DFT results

- GaNiO3 [R-3]: DFT (PBEsol) (remark: not the ground state; doubtful: the run may have ended in a false, metastable or unconverged electronic or spin state) magnetic moment 0.00 μ_B/atom
- PtS2, sheet: DFT (PBEsol) EA 4.54 eV
- ZrTiH2 (zirconium titanium hydride) [Pmmm, no. 47], +1% [010] uniaxial strain: AM05 cell volume per atom 11.3 Å^3/atom
- open-framework Si (Si24) [Cmcm, no. 63]: AM05 K0 82 GPa; vs measured: bulk modulus 91 GPa (powder, synchrotron X-ray diffraction in a diamond anvil cell)
- PbSnO3 (lead tin oxide) [Pm-3m, no. 221], P = 5 GPa: DFT-LDA electron effective mass 0.27 m_0
- YAl3O6 (yttrium aluminum oxide) [R-3, no. 148]: DFT (PBEsol) lowest optical phonon frequency at Γ (imaginary shown as negative) 152.0 cm-1, orientationally averaged electronic relative permittivity εr,∞ 3.310
- Tm-La-Co-Ga compound Tm3La2Co3Ga2 [I213, no. 199]: DFT (PBE) (remark: 4f levels left out) computed E_CBM − E_VBM over the mesh k-points only (may exceed the true Eg, taken as 0 if below 0.1 eV) 0.00 eV
- LiYTe2 [R3m]: optB88-vdW computed energy band gap 1.50 eV
- marcasite-type FeP2 [Pnnm, no. 58]: DFT (PBE) K0 181 GPa
- Pb2NbZrO6 (lead niobium zirconium oxide) [P4/mmm, no. 123], (001) in-plane biaxial strain of -1%: CHGNet 0.3.0 (machine-learned potential) cell volume per atom 14.2 Å^3/atom
- SnGeTe2 [P4/mmm, no. 123]: DFT (PBEsol) E_f -0.16 eV/atom
- high-temperature tetragonal NbPO5, (001) biaxial strain, ε∥ = -3%, ε⊥ = 0: DFT (PBE) (remark: without LO-TO splitting) highest optical phonon frequency at Γ 1205 cm-1
- GaAl2Sb2As [Imm2, no. 44], (001) in-plane biaxial strain of +0.5%: DFT (PBE) cell volume per atom 28.0 Å^3/atom
- TaIrO4 (tantalum iridium oxide) [Cmmm, no. 65]: DFT (PBEsol) (remark: without LO-TO splitting) highest optical phonon frequency at Γ 738 cm-1
- TiGe (titanium germanide) [P63/mmc, no. 194]: MACE-MPA-0 (machine-learned potential) (remark: without LO-TO splitting) highest optical phonon frequency at Γ 282 cm-1
- alpha-quartz SiO2 [P3221, no. 154]: non-SCC DFTB (tight binding) cell volume per atom 12.3 Å^3/atom; vs measured: volume 12.58 Å³/atom (diffraction)
- HfC (hafnium carbide) [P63mc, no. 186]: DFT (PBEsol) (remark: doubtful) harmonic mean of the directional hole effective masses 0.937 m_0
- Mn2CoAuP2 (manganese cobalt gold phosphide) [Pmn21, no. 31]: PET-OMat-S (machine-learned potential) cell volume per atom 13.4 Å^3/atom
- TiSi2O6 [C2, no. 5], (001) in-plane biaxial strain of +1.5%: PET-MAD-S 1.6 (machine-learned potential) cell volume per atom 14.8 Å^3/atom
- Cd2SnGeO6 [R3, no. 146]: PBEsol+D3 electron effective mass 0.18 m_0
- Mn3Ni3Sn2 [Amm2], +2.4% biaxial strain in the (001) plane: DFT (PBEsol) cell volume per atom 13.4 Å^3/atom
- InGa3N4 (indium gallium nitride) [P63mc, no. 186], shear strain of +1.12% between the [1-100] and [0001] directions: PBE0@PBE computed energy band gap 2.93 eV; vs measured: InGa3N4 (alloy, P63mc): band gap 2.55 eV (film, 105 nm, 295 K, optical transmission)
- Se [Pm-3m, no. 221]: CHGNet 0.3.0 (machine-learned potential) (remark: doubtful: it includes the strain energy of another functional's geometry) E − E(C2/m) 4.83 meV atom⁻¹
- Ti4SSeTe6 [Pm, no. 6]: DFT (PBE) mean density of states in a window of roughly ±0.4 eV centred on EF 0.621 states/eV per atom
- MgZnSe2 (magnesium zinc selenide) [R3m, no. 160], +1% [11-20] uniaxial strain: DFT (PBEsol) elastic strain energy 0.428 meV atom⁻¹, stress along the uniaxial loading direction (positive for tension) 0.564 GPa
- rock-salt TiC [Fm-3m, no. 225]: DFT (PBEsol) cell volume per atom 9.9 Å^3/atom; vs measured: volume 10.13 Å³/atom (diffraction)
- Gd2O2Te [I4/mmm, no. 139]: DFT (PBE) cell volume per atom 20.1 Å^3/atom; vs measured: volume 19.67 Å³/atom (diffraction)
- Ba2ZrPbO6 (barium zirconium lead oxide) [P4/mmm, no. 123]: DFT (PBEsol) E_f -2.60 eV/atom
- Sr3MgO4 (strontium magnesium oxide) [P4/mmm, no. 123]: SevenNet-0 (machine-learned potential) Hill-averaged shear modulus GH 53.27 GPa, Young's modulus E in the Hill approximation 132.2 GPa, single-crystal elastic constant C11 152.4 GPa, single-crystal elastic constant C12 50.65 GPa, single-crystal elastic constant C13 49.56 GPa, single-crystal elastic constant C33 159.9 GPa
- Hf3SiO8 [P2/m]: HSE06@PBE computed energy band gap 4.88 eV
- TlMnLaMoO6 [F-43m, no. 216]: DFT (PBE) mean density of states in a window of roughly ±0.2 eV centred on EF 0.376 states/eV per atom, spin polarisation in the vicinity of the Fermi level -2.81 %, maximum spin magnetic moment on a single atom 3.511 μ_B
- CoNi3O4 (cobalt nickel oxide) [P2/m, no. 10], +1.5% [100] uniaxial strain: DFT (PBEsol) cell volume per atom 8.8 Å^3/atom